- orthorhombic Sr2CoIr2 [Immm, No. 71]: DFT (r2SCAN) formation energy -0.21 eV per atom
- trigonal RbYHgCl6 [P-31c, No. 163]: r2SCAN+rVV10 mean Bader basin volume (Rb) 29.2 Å³, mean Bader basin volume (Y) 14.0 Å³, mean Bader basin volume (Hg) 19.8 Å³, mean Bader basin volume (Cl) 35.0 Å³
- orthorhombic Zr2CuAg [Pmma, No. 51]: DFT (r2SCAN) field gradient Vzz (Cu) -1.08 ×10²¹ V/m², field gradient's asymmetry (Cu) 0.19, quadrupole coupling size (Cu) 5.76 MHz, highest NQR line (Cu) 2.90 MHz, field gradient Vzz (Ag) -2.63 ×10²¹ V/m², field gradient's asymmetry (Ag) 0.34
- tetragonal K5Ti3F14 [P4/mnc, No. 128]: r2SCAN+U shear modulus 17.5 GPa, Young's modulus 44.2 GPa, Poisson ratio 0.27, density 2.89 g/cm³, hydrostatic bulk modulus 31.3 GPa, universal anisotropy index 0.49
- Fe2InSnO6 [P1]: r2SCAN+U net spin moment (with spin-orbit coupling) 1.00 μB per formula unit
- rhombohedral CuGaTe2 [R3m, No. 160]: r2SCAN+rVV10 colour CIELAB (L*) 62, colour CIELAB (a*) -1, colour CIELAB (b*) -6, colour CIELAB (C*) 6
- Zr6NbPd5 [Immm]: DFT (r2SCAN) mean Bader charge (Zr) 1.38 e, mean Bader charge (Nb) -0.70 e, mean Bader charge (Pd) -1.51 e
- C8H16CuN8Ni [P-1]: r2SCAN+rVV10 Curie Weiss temperature 0.092 K
- C6H7ClINO4 [P-1]: r2SCAN+rVV10 shifted to the HSE06 gap refractive index at 589 nm (at 45° from a) 1.63, refractive index at 589 nm (at 28° from b) 1.85, refractive index at 589 nm (at 18° from c) 1.98
- orthorhombic Pd4Si [Cmmm, No. 65]: DFT (r2SCAN) elastic constant (C11) 245 GPa, elastic constant (C12) 122 GPa, elastic constant (C13) 166 GPa, elastic constant (C22) 262 GPa, elastic constant (C23) 129 GPa, elastic constant (C33) 239 GPa
- orthorhombic BaCu2S3 [Immm, No. 71]: DFT (r2SCAN) quadrupole coupling size (Cu) 33.7 MHz, highest NQR line (Cu) 17.1 MHz
- monoclinic BaAu2GeSe2S2 [C2, No. 5]: r2SCAN+rVV10 electrons per atom (filled shells, Ge 4p) 2.2, electrons per atom (filled shells, Se 4p) 4.7, band centre from the valence band top (filled shells, Se 4p) -3.35 eV, electrons per atom (filled shells, S 3p) 4.8, band centre from the valence band top (filled shells, S 3p) -3.67 eV
- monoclinic In2USe3 [C2/m, No. 12]: r2SCAN+rVV10 sizes of spin moments (with spin-orbit coupling, U) 1.91 μB, net spin moment (with spin-orbit coupling) 1.90 μB per formula unit
- Ba3ScB9O18 [P63/m]: hybrid DFT (HSE06) calculated band gap 7.33 eV
- rhombohedral SrLaPSe [R3m, No. 160]: r2SCAN+rVV10 bulk modulus 59 GPa
- monoclinic BaSn6Bi2 [C2/m, No. 12]: r2SCAN+rVV10 quadrupole coupling size (Bi) 339 MHz, highest NQR line (Bi) 54.1 MHz
- tetragonal Zr2NiRu [P4/mmm, No. 123]: DFT (r2SCAN) resistivity times mean free path along worst axis 20.7 ×10⁻¹⁶ Ω m²
- orthorhombic Y2CoCuAl4 [Amm2, No. 38]: DFT (r2SCAN) electrons per atom (filled shells, Y 4d) 2.2, band centre from the Fermi level (filled shells, Y 4d) -2.11 eV, electrons per atom (filled shells, Co 3d) 8.0, band centre from the Fermi level (filled shells, Co 3d) -1.45 eV, electrons per atom (filled shells, Cu 3d) 9.7, band centre from the Fermi level (filled shells, Cu 3d) -3.90 eV
- monoclinic NaMn6(P3O10)(P2O7)2 [P2_1/m, No. 11]: r2SCAN+U volume 11.8 Å³ per atom [experiment: volume 11.73 Å³/atom (293 K, diffraction)]
- orthorhombic Ba3Sn4Bi4 [Immm, No. 71]: r2SCAN+rVV10 resistivity times mean free path along worst axis 50.9 ×10⁻¹⁶ Ω m²
- rhombohedral Mn7F16 [R-3, No. 148]: r2SCAN+U electrons per atom (filled shells, Mn 3d) 5.0, band centre from the valence band top (filled shells, Mn 3d) -2.24 eV, electrons per atom (filled shells, F 2p) 5.7, band centre from the valence band top (filled shells, F 2p) -4.32 eV
- Sr5Ge2N6 [C2/c]: DFT (r2SCAN) bulk modulus 82 GPa
- La2NiIn8 [P4/mmm]: DFT (r2SCAN) field gradient Vzz (La) 1.24 ×10²¹ V/m², field gradient's asymmetry (La) 0.00, quadrupole coupling size (La) 6.19 MHz, highest NQR line (La) 1.33 MHz, field gradient Vzz (Ni) -1.90 ×10²¹ V/m², field gradient's asymmetry (Ni) 0.00
- Zr2TiSi2 [P4/mbm]: DFT (r2SCAN) volume 17.8 Å³ per atom